First-principles data

crystal  space group  system  observed  theory  remark  theoretical minimum direct energy gap [eV]
pyrite-type RuS<sub>2</sub>  Pa-3  starting from the P1 structure  smallest direct gap = 1.85 eV  PBE+D3(BJ)  -  0.841
Ca2H2ClBr  P4mm  -3% biaxial strain in the (001) plane, other dimensions held  -  HSE  -  5.094
Al<sub>3</sub>SbAs<sub>2</sub>  P3m1  cell parameters taken from Ga<sub>3</sub>SbAs<sub>2</sub>  -  B3PW91  -  1.955
NaLiTa2O6  R3  -  -  PBE0@PBE  -  5.912
Bi3SbSeTe5  Pm  -2.4% uniaxial strain along [100], other dimensions held  -  PBE0@PBE  -  0.944
LaLuAl2O6  I-42m  at 6 GPa  -  HSE06@PBE  -  5.650
NaAuC<sub>2</sub>N<sub>2</sub>  R-3  (0001) plane strained biaxially by +1%  -  GGA-PBEsol  -  1.339
GeSiO<sub>4</sub>  P2<sub>1</sub>2<sub>1</sub>2  at 8 GPa  -  B3LYP  -  5.500
CdZnSe2  P3m1  -  CdZnSe2 (alloy, F-43m): band gap = 2.1 eV (experimental value quoted from Adachi's 2009 compilation)  HSE06@PBE  -  1.613
cadmium mercury zinc selenide (Cd<sub>3</sub>HgZn<sub>2</sub>Se<sub>6</sub>)  P3m1  -  -  HSE06@PBE  -  0.924
MgGeN<sub>2</sub>  P3m1  -1.6% [0001] uniaxial strain  MgGeN2 (Pna21): band gap = 4.28 eV (film, optical transmittance)  GGA-PBE  doubtful: the gap is so narrow that the bands may be crossed or inverted  0.047
W<sub>3</sub>Se<sub>5</sub>S  -  free-standing 2D crystal, +2% equibiaxial in-plane strain  -  revPBE  -  1.320
α-PbO2-type SnO2  Pbcn  -  SnO2 (Pbcn): band gap = 3.74 eV (film, optical transmission)  r²SCANh  -  2.834
Cd<sub>3</sub>ZnSSe<sub>3</sub>  Pm  (001) plane strained biaxially by +2.4%  -  GGA-PBE  -  0.468
Ga<sub>2</sub>B<sub>2</sub>N<sub>3</sub>P  Pmm2  -  -  r²SCAN  -  1.892
Au<sub>2</sub>SO<sub>4</sub>  -  free-standing 2D crystal  -  r²SCAN+SOC  -  2.407
magnesium tin oxide (MgSn<sub>2</sub>O<sub>3</sub>)  -  free-standing 2D crystal, uniaxially strained by +1% along a shortest lattice vector  -  HSE06@PBE  -  3.195
cadmium zinc sulfide (CdZnS<sub>2</sub>)  R3m  -  -  HSE06@PBE  -  2.376
CdSeMoO<sub>6</sub>  -  free-standing 2D crystal, +1.5% equibiaxial in-plane strain  -  r²SCAN  -  3.805
Sr2TiSnO6  I4/m  -  -  GGA-PBEsol  -  2.879
indium gallium aluminum nitride (InGa<sub>3</sub>Al<sub>2</sub>N<sub>6</sub>)  Cm  (010) plane strained biaxially by +3%  -  SCAN  -  1.599
InAlO3  P63/mmc  -  -  HSEsol  -  4.258
Hg2Mg3S4Se  R3m  +2% biaxial strain in the (0001) plane, other dimensions held  -  PW91  -  0.540
indium gallium oxide (InGaO<sub>3</sub>)  R-3  (0001) plane strained biaxially by -2.4%  unstrained InGaO3 (β-Ga2O3 type, C2/m): band gap = 3.3 eV (approximate)  GGA-PBEsol  -  1.932